DFT results

| Crystal | Symmetry | observed | Method | Remark | Result |
|---|---|---|---|---|---|
| CInMn₃ | R3̄m, no. 166 | - | PBE | - | max. atomic moment 1.66 Bohr magnetons; saturation magnetisation μ_0M_s 0.00 T; absolute value of the spin polarization at EF 0.0 %; magnetic energy difference ΔE = E_other − EFM (lowest-energy other order) -10 meV per magnetic atom |
| chromium(II) fluoride | P2₁/c, no. 14 | ordered moment 4 μB (distorted rutile, for Cr) | r2SCAN+U | - | max. atomic moment 3.12 Bohr magnetons; saturation magnetisation μ_0M_s 1.19 T; magnetic energy difference ΔE = E_other − EFM (lowest-energy other order) 2 meV per magnetic atom |
| Cr₃F₂IrO₆ | Cmmm, no. 65 | - | r2SCAN | - | max. atomic moment 2.28 Bohr magnetons; saturation magnetisation μ_0M_s 0.67 T; absolute value of the spin polarization at EF 100 %; magnetic energy difference ΔE = E_other − EFM (lowest-energy other order) 35 meV per magnetic atom |
| C₂FeO₆Rb | R3̄m, no. 166 | - | HSE06 | - | max. atomic moment 4.09 Bohr magnetons; saturation magnetisation μ_0M_s 0.00 T; magnetic energy difference ΔE = E_other − EFM (lowest-energy other order) -28 meV per magnetic atom |
| F₆GePd | R3̄, no. 148 | - | PBE | - | max. atomic moment 1.39 Bohr magnetons; saturation magnetisation μ_0M_s 0.00 T; magnetic energy difference ΔE = E_other − EFM (lowest-energy other order) -7 meV per magnetic atom |
| hexagonal close-packed nickel | - | Ni (Fm-3m): ordered moment 0.62 μB (for Ni, neutron scattering), saturation magnetisation 0.609 T (300 K) | PBE | - | max. atomic moment 0.67 Bohr magnetons; saturation magnetisation μ_0M_s 0.68 T; absolute value of the spin polarization at EF 85 %; magnetic energy difference ΔE = E_other − EFM (lowest-energy other order) 38 meV per magnetic atom |
| AlMn₂Nb | Fm3̄m, no. 225 | - | r2SCAN | - | max. atomic moment 3.30 Bohr magnetons; saturation magnetisation μ_0M_s 1.01 T; absolute value of the spin polarization at EF 2 %; magnetic energy difference ΔE = E_other − EFM (lowest-energy other order) 80 meV per magnetic atom |
| Fe2Ir | I4/mmm | - | r2SCAN | - | max. atomic moment 3.13 Bohr magnetons; saturation magnetisation μ_0M_s 2.08 T; absolute value of the spin polarization at EF 40 %; magnetic energy difference ΔE = E_other − EFM (lowest-energy other order) 60.6 meV per magnetic atom |
| KMo₂O₆Sr | I4̄m2, no. 119 | - | r2SCAN+U | - | max. atomic moment 0.99 Bohr magnetons; saturation magnetisation μ_0M_s 0.00 T; magnetic energy difference ΔE = E_other − EFM (lowest-energy other order) -57.7 meV per magnetic atom |
| CuFeNa₂O₄ | P4₂/m, no. 84 | - | r2SCAN+U | - | max. atomic moment 3.66 Bohr magnetons; saturation magnetisation μ_0M_s 0.00 T; magnetic energy difference ΔE = E_other − EFM (lowest-energy other order) -33 meV per magnetic atom |
| Ba4Bi2Cu2O9 | Pmmm | - | r2SCAN | the magnetic order is undecided | max. atomic moment 0.20 Bohr magnetons; saturation magnetisation μ_0M_s 0.00 T; absolute value of the spin polarization at EF 0.0 %; magnetic energy difference ΔE = E_other − EFM (lowest-energy other order) -2 meV per magnetic atom |
| O₆PaRb₂W | Fm3̄m, no. 225 | - | HSE06 | - | max. atomic moment 0.38 Bohr magnetons; saturation magnetisation μ_0M_s 0.00 T |